ZnGa2SiAs4 (space group I-42m) by HISS -> average volume per atom 21.9 Å3/atom
MgScTiCSn (space group Pmmm), +2.25% [010] uniaxial strain by r2SCAN -> distance from titanium to the furthest atom in its first coordination sphere 2.131 Å, average Poisson strain -0.348 %
Ta2W2CN3 (space group Pmm2) by MACE-MPA-0 (machine-learned potential) -> bulk modulus K 383 GPa
ScNbO4 (space group C2/c) by PBEsol -> Debye temperature ΘD from the average sound velocity 504.8 K
Cu4ZrS4 (space group I-42m) by MACE-MPA-0 (machine-learned potential) -> bulk modulus K 69 GPa
BaIn3Bi (space group Fmm2) by PBEsol -> average volume per atom 31.9 Å3/atom
SrLaIr4Ge4 (space group Cmmm) by r2SCAN (remark: without LO-TO splitting) -> ω_max(Γ) 253 1/cm
orthorhombic LaInO3 (space group Pnma), -1.5% [100] uniaxial strain by HSE06 -> computed lowest direct bandgap 4.364 eV, energy difference ΔE with respect to the unstrained lattice 1.640 meV/atom, uniaxial stress (+ tensile, − compressive) -2.486 GPa
Co2ZnSi2 (space group P4/mbm) by MACE-MPA-0 (machine-learned potential) (remark: doubtful: the cell is unstable against strain in DFT) -> elastic modulus C11 -148.6 GPa, elastic modulus C12 570.6 GPa, elastic modulus C13 111.4 GPa, elastic modulus C33 415.1 GPa, elastic modulus C44 62.90 GPa
AsScSeTe2 (space group R-3m) by rVV10 -> elastic modulus C33 42.74 GPa, elastic modulus C44 15.39 GPa, ν (Hill average) 0.261
SrRu2As2 (space group I4/mmm) by HSE06 -> computed band gap 0.00 eV; vs expt.: band gap 0 eV (a metal, no gap)
Ba2Ge (space group Fm-3m) by PET-OMAD-S (machine-learned potential) -> G_Hill 13.58 GPa, polycrystalline Young's modulus (Hill) 33.78 GPa, elastic modulus C11 52.32 GPa, elastic modulus C12 6.78 GPa, elastic modulus C44 9.48 GPa, ν (Hill average) 0.244
SrZrO2Se (space group P4mm) by r2SCAN -> computed lowest direct bandgap 3.247 eV
ZrNi2In (space group P63/mmc) by LDA -> heat of formation -0.47 eV atom⁻¹
Sr2Ga2Si2PN5 (space group P1) by PBEsol -> effective mass of electrons 0.40 m_e
thiogallate-type CdAl2Se4 by r2SCAN -> computed lowest direct bandgap 2.668 eV; vs expt.: band gap 3.07 eV (single crystal, 85 K, transmittance and reflectance)
NbAl2 (space group P2/m) by PET-MAD-S 1.6 (machine-learned potential) -> average volume per atom 16.5 Å3/atom
Ag2CuAsTe4 (space group I-4), under biaxial strain of -1% in the (110) plane by HISS -> average volume per atom 29.3 Å3/atom
ordered Mg0.2Zn0.8Se (space group I-4m2), under biaxial strain of -3% in the (001) plane by PBEsol (remark: without LO-TO splitting) -> ω_max(Γ) 350 1/cm
V2W3 (space group R-3m) by HSE06 -> lowest optical phonon frequency at Γ (imaginary shown as negative) 158.5 1/cm
WRu2Li (space group Fm-3m) by PBEsol -> λ 0.529, electronic mean free path at T = 300 K 4.559 nm
MgAgZn (space group Imma) by HSE06 -> DOS near EF (about ±0.2 eV) 0.240 states/eV per atom
BeHg3S4 (space group P-43m) by PET-MAD-S 1.6 (machine-learned potential) -> average volume per atom 22.5 Å3/atom
Ca2Rh3Co (space group R-3m) by PBEsol -> lowest optical phonon frequency at Γ (imaginary shown as negative) 103.8 1/cm
zinc-blende Si0.5Ge0.5, under biaxial strain of +1% in the (110) plane by r2SCAN -> computed band gap 0.69 eV; vs expt.: Si0.5Ge0.5 (alloy, amorphous): optical gap 1.43 eV (film, hydrogenated a-Si,Ge:H, about 50 at.% Ge, magnetron sputtered, Tauc plot)
Ba2Au2Sn (space group Immm) by MACE-MPA-0 (machine-learned potential) -> average volume per atom 31.4 Å3/atom
LaTi2PdIr (space group I4mm) by PBEsol -> heat of formation -0.61 eV atom⁻¹
MnCoNi4 (space group Pmm2), at p = 10 GPa by MEAM (force field) -> lowest optical phonon frequency at Γ (imaginary shown as negative) 113.4 1/cm
Nb2SiP (space group P4mm) by PBEsol -> electrical resistivity at 300 K 27.4 micro-ohm cm
Ca4N2ClI (space group R-3m) by r2SCAN -> effective mass of electrons 0.57 m_e
YLuPdZnO6 (space group R3) by MACE-MPA-0 (machine-learned potential) -> heat of formation -2.28 eV atom⁻¹
Cd2SeO (space group P-4m2) by PBEsol -> highest Gamma-point phonon wavenumber of the calculated cell 381.5 1/cm